2H-niobium(IV) telluride
functional: HSE06+D3(BJ)
cell volume per atom: 24 Å³ per atom
expt.: NbTe2 (C2/m): volume 26.20 Å³/atom (diffraction)

Cl6OSTi (P-1), under 3 GPa
functional: HSE06+D3(BJ)
calculated bandgap: 3.4 eV

AgScF4 (silver scandium fluoride) (P4/mmm)
functional: vdW-DF-C09
CBM effective mass: 0.60 m_e

intermetallic Sc2IrNi2Pt (C2/m)
functional: DFT-PBEsol
electronic DOS in a window of about ±0.4 eV centered on the Fermi energy: 0.880 states/eV per atom

MnTiCl6 (manganese titanium chloride) (R-3), applied [11-20]–[0001] shear of +2.25%
functional: DFT (r2SCAN)
magnetic moment: 0.6 Bohr magnetons per atom

NaHg2GaO4 (sodium mercury gallium oxide) (I-42m)
functional: DFT (r2SCAN)
CBM effective mass: 0.11 m_e

Ta4CoNi3Si4 (tantalum cobalt nickel silicide) (Pmm2)
functional: vdW-DF2
remark: doubtful: it includes the strain energy of another functional's geometry
ΔEf: -0.1 eV per atom

chromous sulfide (P63/mmc), fixed CrSe cell
functional: DFT (LDA)
remark: doubtful
avg. Fermi velocity vF: 3.135 10⁵ m/s

Rb2VBr5 (I4mm)
functional: PBEsol+SOC
magnetic moment: 0.3 Bohr magnetons per atom

Br4Cd2I4PbSn (P-1), (100) plane strained biaxially by +1.5%
functional: hybrid DFT (HSE06)
CBM effective mass: 0.37 m_e

AgCa2S4Sb (Imma), ordered, space group Imma, 46% unlike pairs
functional: MACE-MPA-0 (machine-learned potential)
cell volume per atom: 23 Å³ per atom

Mn4PbSe2Te3 (I-4m2)
functional: hybrid DFT (HSE06)
calculated bandgap: 1.2 eV